Calculated properties

r²SCAN gives a neutral N vacancy (next to 3 Sc and 3 Y) in Y2Sc5InN8 in C2/m (32-atom cell) a computed max. energy gap near EF of 0.933 eV and a computed energy separation between the highest filled and lowest empty states of 0.000 eV.
DD-r2SCANH predicts that r-BN in R3m has a computed max. energy gap near EF of 6.530 eV and a computed energy separation between the highest filled and lowest empty states of 6.530 eV. As measured, it has an optical gap of 5.95 eV (3-layer polytype, 8 K, micro-photoluminescence).
HSE06 gives Li substituting for Si in SiO2 in I-42d (25% Li) a computed max. energy gap near EF of 3.519 eV, a computed energy separation between the highest filled and lowest empty states of 0.000 eV, a total spin magnetic moment of the cell of 3 μB and a largest atomic spin magnetic moment of 0.615 μB. In the lab, undoped SiO2 (quartz, P3121) shows a band gap of 9.0 eV (approximate).
DD-RSH-CAM gives P at the O position (4-fold site) in lakargiite (CaZrO3) (1-in-24 replacement) (remark: doubtful) a computed max. energy gap near EF of 2.635 eV.
GGA-PBEsol predicts that Sb at the Se position (site 1 of 2) in Li2BaSiSSe3 in Cm, no. 8 (1-in-12 replacement) has a computed max. energy gap near EF of 1.114 eV and a computed energy separation between the highest filled and lowest empty states of 0.094 eV.
HSE06 predicts that Bi substituting for Ca in K2NiF4-type Ca2SiO4 in I4/mmm (1 in 18) has a computed max. energy gap near EF of 4.102 eV, a computed energy separation between the highest filled and lowest empty states of 0.579 eV, a total spin magnetic moment of the cell of 1 μB and a largest atomic spin magnetic moment of 0.396 μB.
r2SCANh gives GeS2 in Fdd2 a computed max. energy gap near EF of 3.505 eV and a computed energy separation between the highest filled and lowest empty states of 3.505 eV. As measured, GeS2 (phase not stated) has a band gap of 3.4 eV.
GGA-PBEsol gives a neutral Ag vacancy defect in RbAg3Te2 in P-3m1, no. 164 (36-atom host supercell) (remark: doubtful) a computed max. energy gap near EF of 0.909 eV.